Simulation summary

When As1 I1 Mg2 in #160 (+3% uniaxial strain along [11-20], other dimensions held) is calculated with DFT-LDA, the theoretical smallest direct gap is 0.370 eV.

Measurements on unstrained InSe (P-6m2) find a = 4.005, c = 16.64 Å (X-ray diffraction). Measurements on unstrained InSe (rhombohedral, R3m) find a density of 5.53 g/cm³. When ε-indium monoselenide in #187 (+2% biaxial strain in the (0001) plane) is calculated with PBE+D3(BJ), the unit cell dimension a is 4.105 Å, the c-axis length is 16.28 Å, the mass density is 5.419 g/cm3, the nearest-neighbor distance averaged over all atoms is 2.673 Å, the shortest Se–neighbor distance in the first coordination shell is 2.673 Å and the longest Se–X distance (X = first-shell neighbor) is 2.674 Å.

When Ag1 Al2 Cu1 in #164 is calculated with DFT (PBE), the density of states within about 0.2 eV of the Fermi energy is 0.386 states/eV per atom and the mean carrier speed at the Fermi energy is 10.04 10⁵ m/s.

When Lu1 O7 Sc1 Si2 in #5 (+2.4% biaxial strain in the (100) plane) is calculated with DFT (PBEsol), the elastic strain energy is 9.265 meV per atom and the average in-plane stress (σxx + σyy)/2 (tensile > 0) is 5.169 GPa.

We ran SCAN on PZT 50/50 (Pb2ZrTiO6) in #25 (-1% biaxial strain in the (001) plane) (remark: doubtful) and found that its electron effective mass is 0.51 m₀.

We ran r2SCAN meta-GGA on B2 Fe1 Ni1 in #26 (remark: doubtful) and found that its density of states within about 0.2 eV of the Fermi energy is 0.208 states/eV per atom.

We ran PET-OMat-S+D3(BJ) (machine-learned potential) on CdZnO2 in Cm (-2% biaxial strain in the (001) plane) and found that its average volume per atom is 14 Å³ per atom.

We ran PET-MAD-S 1.6 (machine-learned potential) on Al1 In1 N4 Y2 in #119 and found that its average volume per atom is 13 Å³ per atom.

We ran DFT (PBE) on Au4 In1 Sb1 in #216 and found that its average volume per atom is 21 Å³ per atom.

When Mo2 Re1 S6 in #156 (at 2 GPa) is calculated with DFT (PBEsol) (remark: doubtful), the highest spin moment of any atom is 0.000 μ_B.

We ran DFT (PBE) on aluminum niobate (AlNbO4) in #14 (at 9 GPa) and found that its theoretical smallest direct gap is 2.310 eV.

We ran DFT (PBE) on Cd1 Te2 Zn1 in #156 (+1.6% biaxial strain in the (0001) plane, other dimensions held) and found that its orientationally averaged effective hole mass (harmonic average) is 0.160 m₀, its elastic strain energy is 4.134 meV per atom and its average in-plane stress (σxx + σyy)/2 (tensile > 0) is 1.284 GPa.